GaBP2 (P3m1) | PBE | volume: 16.0 Å³/atom
WMo3S6Se2 (Cm), at 1.5 GPa | PBE+D3(BJ) | volume: 17.5 Å³/atom
SnCdTe2 (P4/mmm) | PET-OMAD-S (machine-learned potential) | volume: 28.7 Å³/atom
Sm4Co3Hg8Ga8 (P4/mmm) | PBE | volume: 20.8 Å³/atom
Ag2HfMoF12 (Cmmm), +2% axial strain in the [010] direction | rev-vdW-DF2 | volume: 15.9 Å³/atom
rhombohedral barium metatitanate, +1.2% isotropic strain within the (0001) plane | rigid-ion Morse (force field) (remark: doubtful) | volume: 13.1 Å³/atom; vs observed: unstrained BaTiO3 (R3m): volume = 12.84 Å³/atom (diffraction)
hexagonal diamond Si (P63/mmc) | LAK | volume: 20.4 Å³/atom; vs observed: Si (Fd-3m): volume = 20.02 Å³/atom (298 K, diffraction)
Si2SnGe (P31m), -1% biaxial strain in the (0001) plane | SevenNet-0 (machine-learned potential) | volume: 24.4 Å³/atom
zinc blende gallium monophosphide, +2.4% isotropic strain within the (001) plane | r²SCAN+D3(BJ) | volume: 20.8 Å³/atom; vs observed: unstrained GaP (F-43m): volume = 20.24 Å³/atom (diffraction)
ordered Sn0.5Ge0.5Sb4Te7 (P2/m) | LDA | volume: 30.6 Å³/atom
Ti2AlCu (P4/mmm) | PET-OMat-S (machine-learned potential) | volume: 15.3 Å³/atom
ordered Sn0.2Si0.8C (Cm), -1% axial strain in the [010] direction | PET-OMAD-S (machine-learned potential) | volume: 11.2 Å³/atom
Pt3Cd3Ga2 (Pmm2) | PBE | volume: 18.5 Å³/atom
Hf2ZrV2S10 (R3m) | PBEsol | volume: 17.9 Å³/atom
TiNbRu4Al2 (Pmm2) | PET-OMat-S (machine-learned potential) | volume: 14.9 Å³/atom
zirconium ruthenium phosphide (Pnma), +0.5% axial strain in the [001] direction | r²SCAN | volume: 15.3 Å³/atom
CsCl-type iron rhodium | PBEsol | volume: 13.0 Å³/atom; vs observed: volume = 13.41 Å³/atom (diffraction)
CoCaCr4O8 (F-43m) | PBEsol (remark: not the ground state) | volume: 10.9 Å³/atom
ordered PbSn2S1.5Se1.5 (P2/m), +1.6% isotropic strain within the (001) plane | PBE | volume: 28.0 Å³/atom
WSiO4 (I-4m2) | PET-OMat-S (machine-learned potential) | volume: 17.6 Å³/atom
Pt3Pd2Ge2Si3 (Cmmm) | PBEsol | volume: 14.7 Å³/atom
orthorhombic Ba2SiO4 (Pnma) | SevenNet-0 (machine-learned potential) | volume: 16.7 Å³/atom; vs observed: volume = 15.84 Å³/atom (diffraction)
CSiO4 (P-3m1) | PBE | volume: 14.1 Å³/atom
Sc4InN5 (Immm), +1.5% biaxial strain in the (100) plane | PET-OMat-S+D3(BJ) (machine-learned potential) | volume: 11.8 Å³/atom